## As6 Ba1 Ni2 Pt2 (C2/c)
PBE results
a: 8.721 Å
b-axis lattice constant: 8.249 Å
cell parameter along the c axis: 11.83 Å
conventional unit cell angle β: 90.90 degrees

## β-Cu2P2O7 (C2/m), +1% biaxial strain in the (100) plane
PBEsol results
remark: not the ground state
a: 6.957 Å
b-axis lattice constant: 8.207 Å
cell parameter along the c axis: 4.633 Å
density: 4.051 g/cm^3
average distance from each atom to its closest neighbor: 1.605 Å
minimum distance from Cu to its nearest neighbors: 1.916 Å
measured: unstrained Cu2P2O7 (C2/c): density = 4.15 g/cm³

## NbRuCoAl (P4mm), -0.8% biaxial strain in the (001) plane
PBEsol results
a: 3.035 Å
cell parameter along the c axis: 5.851 Å
density: 8.621 g/cm^3
average distance from each atom to its closest neighbor: 2.573 Å
minimum distance from Co to its nearest neighbors: 2.557 Å
longest Co–neighbour distance in the first coordination sphere: 3.035 Å

## Au1 Ga1 Li2 (F-43m), at p = 10 GPa
r²SCAN results
a: 5.949 Å
density: 8.852 g/cm^3
average distance from each atom to its closest neighbor: 2.576 Å
minimum distance from Ga to its nearest neighbors: 2.576 Å
longest Ga–neighbour distance in the first coordination sphere: 2.576 Å
volume change: -10.45 %
measured: Au1 Ga1 Li2 (F-43m) at ambient pressure: a = 6.188 Å (diffraction)

## Nb2CN (P4/nmm), +4.5% uniaxial strain along [001]
PBE results
a: 3.121 Å
cell parameter along the c axis: 9.354 Å
density: 7.724 g/cm^3
average distance from each atom to its closest neighbor: 2.209 Å
minimum distance from N to its nearest neighbors: 2.212 Å
longest N–neighbour distance in the first coordination sphere: 2.483 Å

## ordered Sn0.5Si0.5O2 (I41md), +1% uniaxial strain parallel to [001]
PBE results
a: 6.440 Å
cell parameter along the c axis: 6.004 Å
density: 5.623 g/cm^3
average distance from each atom to its closest neighbor: 1.829 Å
minimum distance from Sn to its nearest neighbors: 2.032 Å
longest Sn–neighbour distance in the first coordination sphere: 2.078 Å

## Cd1 Sn1 Te4 Tl2 (I-42m), +0.75% uniaxial strain parallel to [110]
PBE results
a: 8.714 Å
cell parameter along the c axis: 7.301 Å
density: 6.891 g/cm^3
average distance from each atom to its closest neighbor: 3.034 Å
minimum distance from Tl to its nearest neighbors: 3.647 Å
longest Tl–neighbour distance in the first coordination sphere: 3.737 Å
measured: unstrained Cd1 Sn1 Te4 Tl2 (I-42m): a = 8.425 Å

## Ga3 La8 Mn1 (P63mc)
PBE results
a: 10.75 Å
cell parameter along the c axis: 7.066 Å

## O8 Si3 Ti1 (R-3m), -0.75% biaxial strain parallel to (11-20)
PBEsol results
a: 5.361 Å
cell parameter along the c axis: 53.48 Å
density: 1.931 g/cm^3
average distance from each atom to its closest neighbor: 1.626 Å
minimum distance from Si to its nearest neighbors: 1.603 Å
longest Si–neighbour distance in the first coordination sphere: 1.632 Å

## Bi1 Li6 P1 (P-6m2), +1.5% biaxial strain parallel to (0001)
PBE results
a: 4.611 Å
cell parameter along the c axis: 8.059 Å
density: 3.151 g/cm^3
average distance from each atom to its closest neighbor: 2.580 Å
minimum distance from P to its nearest neighbors: 2.565 Å
longest P–neighbour distance in the first coordination sphere: 2.937 Å

## Hf3 S8 V1 (P-3m1), +1% biaxial strain parallel to (0001)
rVV10 results
a: 3.634 Å
cell parameter along the c axis: 22.95 Å
density: 5.333 g/cm^3
average distance from each atom to its closest neighbor: 2.537 Å
minimum distance from Hf to its nearest neighbors: 2.561 Å
longest Hf–neighbour distance in the first coordination sphere: 2.562 Å

## hcp Tm (P63/mmc)
LDA results
a: 3.410 Å
cell parameter along the c axis: 5.601 Å
density: 9.945 g/cm^3
average distance from each atom to its closest neighbor: 3.410 Å
minimum distance from Tm to its nearest neighbors: 3.410 Å
longest Tm–neighbour distance in the first coordination sphere: 3.423 Å
measured: a = 3.538, c = 5.555 Å (hcp), density = 9.31 g/cm³ (hex)

## Hg2 O1 (Pn-3m)
r²SCAN results
a: 5.192 Å
density: 9.899 g/cm^3
average distance from each atom to its closest neighbor: 2.248 Å
minimum distance from Hg to its nearest neighbors: 2.248 Å
longest Hg–neighbour distance in the first coordination sphere: 2.248 Å

## Cd2Os2O7 (Fd-3m)
PBEsol results
a: 10.19 Å
density: 9.014 g/cm^3
average distance from each atom to its closest neighbor: 2.006 Å
minimum distance from Cd to its nearest neighbors: 2.206 Å
longest Cd–neighbour distance in the first coordination sphere: 2.206 Å
measured: a = 10.16 Å (pyrochlore, single crystal, 180 K, single-crystal X-ray diffraction)

## Ba2TiMnO6 (P4/mmm)
PBE results
remark: not the ground state
a: 4.006 Å
cell parameter along the c axis: 7.940 Å
density: 6.171 g/cm^3
average distance from each atom to its closest neighbor: 2.142 Å

## HfTiOs2As2 (Amm2), +1% biaxial strain in the (100) plane
LDA results
a: 7.510 Å
b-axis lattice constant: 11.28 Å
cell parameter along the c axis: 6.494 Å
density: 13.71 g/cm^3
average distance from each atom to its closest neighbor: 2.530 Å
minimum distance from As to its nearest neighbors: 2.458 Å

## Ni2 Pd1 Pt1 Si4 (Pm), -3.6% biaxial strain parallel to (010)
PBE results
a: 5.209 Å
b-axis lattice constant: 3.622 Å
cell parameter along the c axis: 5.694 Å
density: 8.211 g/cm^3
average distance from each atom to its closest neighbor: 2.334 Å
minimum distance from Si to its nearest neighbors: 2.274 Å

## Ag5 Cu1 Sn2 (Pm), -2.4% uniaxial strain parallel to [001]
PBE results
a: 5.200 Å
b-axis lattice constant: 4.844 Å
cell parameter along the c axis: 5.884 Å
density: 9.413 g/cm^3
average distance from each atom to its closest neighbor: 2.896 Å
minimum distance from Ag to its nearest neighbors: 2.870 Å

## Cs2 F9 K1 Ni3 (P63/mmc)
PBE+U results
a: 6.038 Å
cell parameter along the c axis: 14.54 Å

## Ba1 Ca1 Hf2 O6 (I-42m), at p = 3 GPa
PBEsol results
a: 5.669 Å
cell parameter along the c axis: 8.266 Å
density: 7.880 g/cm^3
average distance from each atom to its closest neighbor: 2.168 Å
minimum distance from Hf to its nearest neighbors: 2.067 Å
longest Hf–neighbour distance in the first coordination sphere: 2.069 Å

## Mo1 Nb1 S2 Se2 (P-6m2), +3% biaxial strain parallel to (0001)
PBE+D3(BJ) results
a: 3.391 Å
cell parameter along the c axis: 12.08 Å
density: 5.672 g/cm^3
average distance from each atom to its closest neighbor: 2.518 Å
minimum distance from S to its nearest neighbors: 2.486 Å
longest S–neighbour distance in the first coordination sphere: 2.486 Å

## ordered ZnS0.625Se0.375 (P3m1), +3% biaxial strain parallel to (0001)
PBEsol results
a: 3.977 Å
cell parameter along the c axis: 24.81 Å
density: 4.497 g/cm^3
average distance from each atom to its closest neighbor: 2.364 Å
minimum distance from S to its nearest neighbors: 2.322 Å
longest S–neighbour distance in the first coordination sphere: 2.393 Å

## O8 Pb1 Sn3 (Cmmm)
PBEsol results
a: 6.811 Å
b-axis lattice constant: 6.831 Å
cell parameter along the c axis: 6.522 Å
density: 7.566 g/cm^3
average distance from each atom to its closest neighbor: 2.076 Å

## ordered Ga0.75Al0.25P (Amm2)
PBEsol results
a: 3.852 Å
b-axis lattice constant: 7.702 Å
cell parameter along the c axis: 10.89 Å
density: 3.703 g/cm^3
average distance from each atom to its closest neighbor: 2.357 Å
minimum distance from P to its nearest neighbors: 2.356 Å

## cubic CoSe2 (Pa-3), -1% uniaxial strain parallel to [111]
PBEsol results
a: 5.727 Å
density: 7.668 g/cm^3
average distance from each atom to its closest neighbor: 2.362 Å
minimum distance from Se to its nearest neighbors: 2.358 Å
longest Se–neighbour distance in the first coordination sphere: 2.567 Å
mean ε_trans: 0.283 %
measured: unstrained CoSe2 (pyrite, Pa-3): a = 5.857 Å; unstrained CoSe2 (trogtalite, pyrite type, cubic, Pa-3): density = 7.09 g/cm³

## C2 Co1 Mn1 O6 (R-3), -1.5% biaxial strain parallel to (0001)
PBE results
a: 4.673 Å
cell parameter along the c axis: 15.64 Å
density: 3.939 g/cm^3
average distance from each atom to its closest neighbor: 1.467 Å
minimum distance from O to its nearest neighbors: 1.298 Å
longest O–neighbour distance in the first coordination sphere: 1.298 Å

## Ag3 Ni2 Sr1 (P6/mmm), -0.5% biaxial strain parallel to (0001)
PBEsol results
a: 5.425 Å
cell parameter along the c axis: 4.197 Å
density: 8.207 g/cm^3
average distance from each atom to its closest neighbor: 2.704 Å
minimum distance from Sr to its nearest neighbors: 3.132 Å
longest Sr–neighbour distance in the first coordination sphere: 3.429 Å

## CdSiAs2 (P3m1), at 2 GPa
LDA results
a: 3.964 Å
cell parameter along the c axis: 6.748 Å
density: 5.249 g/cm^3
average distance from each atom to its closest neighbor: 2.372 Å
minimum distance from Cd to its nearest neighbors: 2.501 Å
longest Cd–neighbour distance in the first coordination sphere: 2.577 Å
measured: CdSiAs2 (chalcopyrite, I-42d) at ambient pressure: density = 5.117 g/cm³ (X-ray)

## PbCd5SeTe5 (P3m1)
PBE results
a: 4.639 Å
cell parameter along the c axis: 23.76 Å
density: 5.573 g/cm^3
average distance from each atom to its closest neighbor: 2.846 Å

## Mo3 Nb1 W2 (Cmm2), -3% biaxial strain parallel to (010)
r²SCAN results
a: 3.082 Å
b-axis lattice constant: 4.624 Å
cell parameter along the c axis: 13.11 Å
density: 13.31 g/cm^3
average distance from each atom to its closest neighbor: 2.655 Å
minimum distance from Mo to its nearest neighbors: 2.626 Å

## Mg2GeSiN4 (Pc), +0.75% uniaxial strain along [001]
PBE results
a: 5.121 Å
b-axis lattice constant: 6.563 Å
cell parameter along the c axis: 5.461 Å
density: 3.716 g/cm^3
average distance from each atom to its closest neighbor: 1.871 Å
minimum distance from Ge to its nearest neighbors: 1.856 Å

## Ag1 In1 Se2 (P4/nmm)
PBEsol results
a: 3.913 Å
cell parameter along the c axis: 11.45 Å
density: 7.212 g/cm^3
average distance from each atom to its closest neighbor: 2.730 Å
minimum distance from In to its nearest neighbors: 2.685 Å
longest In–neighbour distance in the first coordination sphere: 2.923 Å
measured: Ag1 In1 Se2 (chalcopyrite, I-42d): density = 5.8 g/cm³